{"formula": "CdZnO2", "sg": "P1", "xc": "DFT (PBE)", "remark": "doubtful: it includes the strain energy of another functional's geometry", "ΔE relative to the P3m1 configuration [meV per atom]": -20.31}
{"formula": "trigonal SbBN2", "sg": "P-3m1, no. 164", "xc": "HSE06@PBE", "computed Eg (direct) [eV]": 2.721}
{"formula": "monoclinic Sn2Cu3Ag3", "sg": "Pm, no. 6", "case": "+3% biaxial strain in the (001) plane", "xc": "revPBE", "remark": "doubtful", "strain-induced change in total energy [meV per atom]": 12.65}
{"formula": "rhombohedral ordered Sn0.25Si0.75", "sg": "R3m, no. 160", "case": "+0.75% biaxial strain in the (0001) plane", "xc": "GFN1-xTB (tight binding)", "strain-induced change in total energy [meV per atom]": 1.049, "mean in-plane stress σ∥ (positive = tensile) [GPa]": 0.938}
{"formula": "RuPtNi2Al4", "sg": "R-3m", "xc": "SevenNet-0 (machine-learned potential)", "lowest zone-center optical phonon frequency (negative if imaginary) [1/cm]": 72.03}
{"formula": "rock-salt AgCl", "sg": "Fm-3m", "case": "-3% biaxial strain in the (111) plane", "experiment": "unstrained AgCl (Fm-3m): volume 21.33 Å³/atom (diffraction)", "xc": "PBE+D3(BJ)", "cell volume per atom [Å³/atom]": 20.9}
{"formula": "rhombohedral C5Si9", "sg": "R3m, no. 160", "xc": "MACE-MPA-0 (machine-learned potential)", "compression modulus [GPa]": 145}
{"formula": "cubic GaCsO2", "sg": "Fd-3m, no. 227", "case": "at 5 GPa", "xc": "DFT-LDA", "cell volume per atom [Å³/atom]": 18.1}
{"formula": "defect stannite zinc thiogallate", "xc": "DFT (PBEsol)", "cell volume per atom [Å³/atom]": 20.2}
{"formula": "zirconium ditelluride", "case": "2D sheet", "xc": "AM05", "computed energy gap [eV]": 0.00}
{"formula": "tetragonal perovskite barium titanate", "case": "+2.4% uniaxial strain along [001]", "xc": "DFT (PBE)", "strain-induced change in total energy [meV per atom]": 0.846, "uniaxial stress σ (positive in tension) [GPa]": 0.978}
{"formula": "cubic InAgK2Cl6", "sg": "Fm-3m, no. 225", "xc": "HSE06@PBE", "computed energy gap [eV]": 2.22}
{"formula": "sodalite-type magnesium oxide", "xc": "PBE+D3(BJ)", "relative energy (rocksalt phase = 0) [meV per atom]": 275.1}
{"formula": "hexagonal ordered Sn0.5Si0.5C", "sg": "P63mc, no. 186", "case": "+3% shear strain between [1-100] and [0001]", "xc": "DFT (PBEsol)", "remark": "doubtful", "electron effective mass m* [mₑ]": 0.31}
{"formula": "monoclinic TiHfGe2O8", "sg": "Pm, no. 6", "case": "+2.4% uniaxial strain along [010]", "xc": "DFT (PBEsol)", "remark": "doubtful", "electron effective mass m* [mₑ]": 5.09}
{"formula": "monoclinic Sn4Cu3Ag7Pd2", "sg": "Pm, no. 6", "xc": "SCAN", "electronic DOS in a window of about ±0.4 eV centered on the Fermi energy [states/eV per atom]": 0.295}